* wurtzite ZnTe (P6₃mc, no. 186): LDA (VWN) calculated band gap 0.86 eV [experimental value: ZnTe (P63mc): band gap = 2.3 eV (nanostructure, micro-photoluminescence of single nanowires at room temperature)]
* SnSi₅ (P3m1, no. 156), under biaxial strain of -0.5% in the (0001) plane: GFN1-xTB (tight binding) energy relative to the unstrained structure 0.592 meV/atom, mean in-plane normal stress in the tension-positive convention -0.784 GPa
* α-cristobalite SiO₂: BKS (force field) ΔE relative to P213 -8.22 meV/atom
* AuCoSn₂ (R3, no. 146): LAK N(E) within ~0.4 eV of EF 0.496 states/eV per atom
* PbSnSe2 (R-3m): PET-OMat-S (machine-learned potential) (remark: without LO-TO splitting) highest-frequency Γ mode without LO–TO splitting 136 cm⁻¹
* Cr₄VN₅ (R3̄m, no. 166): PET-OMat-S (machine-learned potential) K0 230 GPa
* MgY₂GeS₆ (P6̄m2, no. 187): r²SCAN N(E) within ~0.2 eV of EF 0.424 states/eV per atom
* B1 AgCl, under biaxial strain of +0.8% in the (111) plane: PBEsol V/N 20.2 Å³/atom [experimental value: unstrained AgCl (Fm-3m): volume = 21.33 Å³/atom (diffraction)]
* ordered Ga₀.₂₅Al₀.₇₅N (P3m1, no. 156), under biaxial strain of -1.5% in the (0001) plane, other dimensions fixed: PBEsol (remark: without LO-TO splitting) highest-frequency Γ mode without LO–TO splitting 832 cm⁻¹
* cubic perovskite SrTiO₃, ε_[001] = -1%, uniaxial: LAK energy relative to the unstrained structure 1.369 meV/atom, longitudinal stress in uniaxial tension (+) or compression (−) -3.048 GPa
* ordered Sn₀.₅Si₀.₅O₂ (Pc, no. 7): PBEsol V/N 17.3 Å³/atom
* CuNbO₃ (R3̄, no. 148): r²SCAN ΔE relative to R3̄c 25.79 meV/atom
* ordered Mg₁.₅Zn₁.₅As₂ (P4̄2m, no. 111): r²SCAN calculated band gap 0.39 eV
* LaScO3 (C2/m), at 9 GPa: CHGNet 0.3.0 (machine-learned potential) V/N 13.4 Å³/atom [experimental value: LaScO3 (Pnma) at ambient pressure: volume = 13.31 Å³/atom (diffraction)]
* Y₂PdInGe₄ (P4/mmm, no. 123): PBE (remark: without LO-TO splitting) highest-frequency Γ mode without LO–TO splitting 206 cm⁻¹
* BaSr₂Sn₃O₉ (P4/mmm, no. 123), under biaxial strain of +1.6% in the (001) plane, other dimensions fixed: PBEsol mean nearest-neighbor separation 2.224 Å, distance from strontium to the closest atom in its first coordination shell 2.885 Å, longest Sr bond length in the first coordination shell 2.934 Å
* ordered In₀.₂₅Ga₀.₇₅Te (P3m1, no. 156), ε_[11̄00] = +1%, uniaxial: PBE+D3(BJ) a 4.167 Å, ρ 5.543 g/cm³, mean nearest-neighbor separation 2.631 Å, distance from gallium to the closest atom in its first coordination shell 2.445 Å, longest Ga bond length in the first coordination shell 2.713 Å, average strain perpendicular to the loading direction -0.214 %
* LaCo2Al3 (Cmcm): PBE formation energy per atom -0.50 eV atom⁻¹
* ordered Cd₀.₂₅Zn₀.₇₅S₀.₅Se₀.₅ (R3m, no. 160), under biaxial strain of +2.4% in the (112̄0) plane, other dimensions fixed: r²SCAN mean nearest-neighbor separation 2.432 Å, distance from sulfur to the closest atom in its first coordination shell 2.365 Å, longest S bond length in the first coordination shell 2.542 Å
* Pb₂MgMoO₆ (C2/m, no. 12): MACE-MPA-0 (machine-learned potential) polycrystalline shear modulus in the Voigt-Reuss-Hill approximation 54.04 GPa, Young's modulus (Voigt–Reuss–Hill average) 142.3 GPa, ΔE relative to I4/m -2.01 meV/atom, Hill-averaged Poisson ratio 0.317, longitudinal sound speed in the polycrystalline material 5.022 km/s, S-wave velocity of the polycrystalline material 2.600 km/s
* Ta₂W₂C₃N (Fmm2, no. 42): MACE-MPA-0 (machine-learned potential) formation energy per atom -0.30 eV atom⁻¹
* PbTi₂GeO₆ (P4mm, no. 99): LAK calculated minimum direct band gap 2.994 eV
* hcp Sc, at 6 GPa: PBE lowest optical phonon frequency at Γ (imaginary shown as negative) 137.8 cm⁻¹
* Cu₂Co₃Ni₃ (R3̄m, no. 166), at 20 GPa: PBE total magnetic moment per atom 0.79 μB/atom